| Crystal | Space group | Case | Method | Cell volume per atom [A^3/atom] | measured |
|---|---|---|---|---|---|
| Al₂CS | R3̄m | - | r²SCAN | 15.9 | - |
| LaMoO₃ | Pnma | - | r²SCAN+U | 13.5 | - |
| HgCdSeS | Cc | - | r²SCAN | 27.4 | - |
| Bi14O16(SO2)(SO4)4 | C2 | - | r²SCAN+rVV10 | 14.8 | - |
| Sr3CrS5 | P63/mcm | - | r²SCAN | 22.1 | - |
| (H₃O)I | R3m | - | r²SCAN+rVV10 | 16.0 | - |
| CdGaSbS | R3m | - | r²SCAN | 27.2 | - |
| GePN₃ | Cc | - | r²SCAN | 12.0 | - |
| RbGe₃As₃ | Pnma | - | r²SCAN+rVV10 | 26.1 | - |
| RbLiCd₃S₄ | Cm | - | r²SCANh | 24.8 | - |
| Tb₅AsS₅ | C2/m | - | r²SCAN | 23.9 | - |
| Sr₂Sc₂O₅ | Ima2 | - | r²SCAN | 14.9 | - |
| C15 ZrZn₂ | Fd3̄m | non-spin-polarized | r²SCAN | 16.5 | ZrZn2 (Fd-3m): volume = 16.86 Å³/atom (diffraction) |
| spinel MgSc2Se4 | Fd-3m | - | r²SCAN | 24.9 | - |
| MnCo₄Al₃ | Pmmm | - | r²SCAN | 11.5 | - |
| perovskite NaSbO₃ | Pnma | - | r²SCAN | 11.3 | volume = 11.21 Å³/atom (diffraction) |